Comparing methods with experiment: lattice constant a

Ca2NCl (R-3m). Measurements give 3.666 Å. Calculations give 3.647 Å with r2SCAN meta-GGA and 3.614 Å with DFT (PBEsol).

BaYCo2O5 (P4/mmm). In the lab it is 3.891 Å (diffraction). Calculations give 3.889 Å with r2SCAN meta-GGA.

Sc2Al (P63/mmc). Measurements give 4.888 Å (Ni2In type, powder, X-ray diffraction). Calculations give 4.891 Å with r2SCAN meta-GGA, 4.85 Å with DFT (PBEsol) and 4.883 Å with HSE06 hybrid DFT.

LaAuAl3 (I4mm). Experiment gives 4.366 Å (295 K). Calculations give 4.383 Å with DFT (PBE), 4.371 Å with r2SCAN meta-GGA and 4.339 Å with DFT (PBEsol).

hexagonal BaTiO3. Measurements give 5.73 Å (hexagonal), 5.724 Å (296 K, diffraction) and 5.722 Å (6-layer polytype, single crystal). Calculations give 5.687 Å with DFT (PBEsol), 5.763 Å with DFT (PBE) and 5.727 Å with r2SCAN meta-GGA.

double perovskite Cs2NaSbCl6 (Fm-3m). Experiment gives 10.77 Å (cubic, powder X-ray diffraction) and 10.778 Å (X-ray powder diffraction). Calculations give 10.88 Å with HSE06 hybrid DFT and 10.78 Å with r2SCAN meta-GGA.

ullmannite-type PdSbS. Measurements give 6.185 Å. Calculations give 6.242 Å with r2SCAN meta-GGA, 6.161 Å with DFT (PBEsol) and 6.267 Å with DFT (PBE).

YFe4Si2 (P42/mnm). Experiment gives 7.179 Å (polycrystal, 100 K, neutron powder diffraction). Calculations give 6.999 Å with DFT (PBEsol).